How well do first-principles methods describe trigonal AgC2N3 (P3121)?

### Lattice constant a
| source | value | notes |
|---|---|---|
| r²SCAN | 3.531 Å | calculated |
| experiment | 3.599 Å | single crystal, 293 K, single-crystal X-ray diffraction |

### Lattice constant c
| source | value | notes |
|---|---|---|
| r²SCAN | 23.85 Å | calculated |
| experiment | 22.868 Å | single crystal, X-ray diffraction |
| experiment | 22.859 Å | single crystal, 293 K, single-crystal X-ray diffraction |